Computed values

When TiRh6Ga (P4/mmm) is calculated with DFT (r2SCAN), the wavelength (dip in reflectance) is 500 nm and the reflectance (dip in reflectance) is 64 %. We ran r²SCAN shifted to the HSE06 gap on Sr3MoN4 (Pmn21) and found that its onset of direct absorption at 1 per μm is 3.42 eV, its calculated onset above band gap is 0.23 eV, its onset of direct absorption at 10 per μm is 3.77 eV, its direct absorption at 589 nm is 0.00 per μm and its efficiency of an ideal solar cell 0.5 μm thick by direct absorption is 1.6 %. When perovskite calcium hafnate is calculated with DFT (r2SCAN), the distance to the next valence band is 0.00 eV. When GaPt2 (P6_3/mmc, #194) is calculated with DFT (r2SCAN), the volume is 15 Å³/atom. In experiments on GaPt2 (Pmma), the volume is 14.74 Å³/atom (diffraction). When Ga2RuY6 (P-62m, #189) is calculated with DFT (r2SCAN), the interband ε2 (3 eV) is 16 and the interband ε2 (5 eV) is 7.5. We ran r²SCAN+rVV10 on Co(BrO4)2·6H2O (P-3m1, #164) and found that its quadrupole coupling size (H) is 0.271 MHz, its highest NQR line (H) is 0.211 MHz, its field gradient Vzz (Br) is -0.64 ×10²¹ V/m², its field gradient's asymmetry (Br) is 0.00, its quadrupole coupling size (Br) is 4.79 MHz and its highest NQR line (Br) is 2.40 MHz. We ran DFT (r2SCAN) on K6CdO4 (P63mc) and found that its distance to the next valence band is 0.00 eV. When chalcopyrite zinc tin phosphide is calculated with GW (G0W0@r²SCAN), the calculated least direct gap is 1.66 eV, the quasiparticle weight at valence top is 0.76, the quasiparticle weight at conduction bottom is 0.78, the calculated band gap with spin-orbit coupling is 1.64 eV and the calculated least direct gap with spin-orbit coupling is 1.64 eV. When ZnSnP2 (I-42d) is measured, the band gap is 1.45 eV (chalcopyrite) and the band gap is 1.66 eV (298 K, direct). When AsBaH2Sc (Cmcm, #63) is calculated with DFT (r2SCAN), the quadrupole coupling size (Sc) is 6.74 MHz, the highest NQR line (Sc) is 1.44 MHz, the field gradient Vzz (As) is 2.72 ×10²¹ V/m², the field gradient's asymmetry (As) is 0.27, the quadrupole coupling size (As) is 20.4 MHz and the highest NQR line (As) is 10.3 MHz. When O6Sn2Ti (P4_2/mnm, #136) is calculated with hybrid DFT (HSE06), the calculated band gap is 3.5 eV. We ran r²SCAN+rVV10 on Ba2Ag4Bi3Sb (P-4m2) and found that its field gradient Vzz (Ba) is 2.21 ×10²¹ V/m², its field gradient's asymmetry (Ba) is 0.12, its quadrupole coupling size (Ba) is 12.6 MHz, its highest NQR line (Ba) is 6.33 MHz, its field gradient Vzz (Sb) is -27.8 ×10²¹ V/m² and its field gradient's asymmetry (Sb) is 0.00. When C2H12Br4HgN6 (C2/c, #15) is calculated with r²SCAN+rVV10 shifted to the HSE06 gap, the refractive index at 589 nm (at 50° from a) is 1.78, the refractive index at 589 nm (along b) is 1.84 and the refractive index at 589 nm (at 27° from c) is 1.85.